{"compound": "NbReS2Se2", "space_group": "Cm, no. 8", "method": "rev-vdW-DF2", "electron band mass [m0]": 0.64}
{"compound": "Sb2STe2", "space_group": "R3m, no. 160", "method": "PBE+D3(BJ)", "B_0 [GPa]": 42}
{"compound": "HfSnSi2O8", "space_group": "I-4m2, no. 119", "system": "uniaxial strain ∥ [001]: -1.5%", "method": "HSE06@PBE", "calculated E_g (direct) [eV]": 4.863}
{"compound": "Zn2SnGeO6", "space_group": "C2/m", "system": "+2% uniaxial strain along [001], other dimensions held", "method": "DFT-PBEsol", "ΔE vs. the undeformed cell [meV per atom]": 3.134, "stress along the uniaxial loading direction (positive for tension) [GPa]": 4.713}
{"compound": "hcp Mg", "system": "uniaxial strain ∥ [11-20]: +2.25%", "method": "DFT-PBEsol", "remark": "doubtful", "ΔE vs. the undeformed cell [meV per atom]": -0.914}
{"compound": "LiOH", "space_group": "P4/nmm, no. 129", "method": "DFT (LDA)", "volume per atom [Å³ per atom]": 8.0, "experiment": "volume 9.08 Å³/atom (diffraction)"}
{"compound": "Cd3Zn3SSe5", "space_group": "P3m1, no. 156", "method": "DFT-PBE", "elastic Debye temperature θ_D [K]": 219.2}
{"compound": "ZrWTe8", "space_group": "P422, no. 89", "system": "(110) plane strained biaxially by +2%", "method": "r²SCAN+rVV10", "N(E) within ~0.2 eV of E_F [states/eV per atom]": 0.270}
{"compound": "Pb2STe", "space_group": "P4/mmm, no. 123", "method": "DFT-PBEsol", "lattice parameter along the a axis [Å]": 4.389, "cell parameter along the c axis [Å]": 6.210, "theoretical density [g/cm^3]": 7.969, "average nearest-neighbor distance [Å]": 3.103}
{"compound": "NaRb3H4", "space_group": "Pmmm, no. 47", "method": "DFT (LDA)", "electron band mass [m0]": 0.42}
{"compound": "Al2PAs", "space_group": "R3m, no. 160", "method": "GFN1-xTB (tight binding)", "Voigt–Reuss–Hill shear modulus [GPa]": 33.57, "VRH-averaged elastic modulus E [GPa]": 86.62, "relative total energy (Cc phase taken as zero) [meV per atom]": 1.55}
{"compound": "Zn7S6Se", "space_group": "Imm2, no. 44", "system": "(001) plane strained biaxially by -0.5%", "method": "DFT-r2SCAN", "hole eff. mass (directional harmonic avg.) [m0]": 0.452, "ΔE vs. the undeformed cell [meV per atom]": 0.331, "average in-plane normal stress (+ tensile, − compressive) [GPa]": -0.452}
{"compound": "CoNi3Ge2Si2", "space_group": "Pm, no. 6", "system": "(001) plane strained biaxially by +0.75%", "method": "PET-OMat-S (machine-learned potential)", "volume per atom [Å³ per atom]": 12.8}
{"compound": "ScTaO4", "space_group": "Pc", "system": "+2% biaxial strain in the (010) plane", "method": "SevenNet-0 (machine-learned potential)", "ΔE vs. the undeformed cell [meV per atom]": 4.128, "average in-plane normal stress (+ tensile, − compressive) [GPa]": 2.501}
{"compound": "HfZrNi6", "space_group": "P-6m2, no. 187", "system": "+3% [11-20] uniaxial strain, lateral dimensions fixed", "method": "DFT-PBE", "calculated bandgap energy [eV]": 0.00}
{"compound": "PbNbCSn", "space_group": "P3m1, no. 156", "method": "DFT-PBE", "volume per atom [Å³ per atom]": 22.2}